Simulation summary

| Compound | Space group | System | Theory | Formation energy calculated with the BEEF-vdW functional [eV per atom] | σ(ΔEf) over the BEEF-vdW ensemble [eV per atom] | Uncertainty in the energy above the trial's reported lower-energy polymorph [meV/atom] | Ensemble probability of being more stable than the lower-energy structure reported in its trial [%] | experimental value |
|---|---|---|---|---|---|---|---|---|
| Heusler Ni₂HfAl | #225 | compare: structure | BEEF-vdW | -0.633 | 0.040 | 39 | 58 | formation enthalpy -232.8 kJ/mol (high-temperature direct synthesis calorimetry) |